DFT results

Experimentally, Ga (Cmce) has a band gap of 0 eV (a metal, no gap). body-centered tetragonal Ga was studied in hybrid DFT (HSE06), where its computed band gap equals 0.00 eV.

AuAg5In2 (space group Pbam, No. 55) was studied in DFT (PBEsol), where its density of states within about 0.4 eV of the Fermi level equals 0.285 states/eV per atom.

The (010) face of AgCoF4 (space group Cmmm, No. 65) (7.2 Å thick layer) was studied in PBEsol+U (remark: not the ground state), where its ionization energy equals 7.32 eV.

Within r2SCAN+SOC, the (110) face of Ge2SbTe4 (space group C2/m, No. 12) (11.6 Å thick layer) is found to have a work function of 4.61 eV.

Within hybrid DFT (HSE06), the (110) surface of YPtGa4 (space group Cmcm) (4.1 Å film) (remark: doubtful: it includes the strain energy of another functional's geometry) is found to have a surface energy of 1.18 J/m2.

The neutral Al vacancy (site 3 of 4) in Sc2GaAl5N8 (space group Cm, No. 8) (32 atoms per supercell, pure elements as reference) was studied in MACE-MPA-0 (machine-learned potential), where its defect formation energy equals 7.65 eV.

Li4CaBi2 (space group C2/m) was studied in EV93, where its onset of strong absorption (10 per μm) equals 1.680 eV, its reflectance at 589 nm equals 49.53 %, its refractive index at 589 nm equals 4.782, its extinction coefficient at 589 nm equals 2.115, its refractive index at 193 nm equals 0.790 and its extinction coefficient at 193 nm equals 1.730.

The (010) face of ScAgF4 (space group P2_1/c, No. 14) (12.9 Å thick layer) was studied in HISS, where its electron affinity equals 3.20 eV.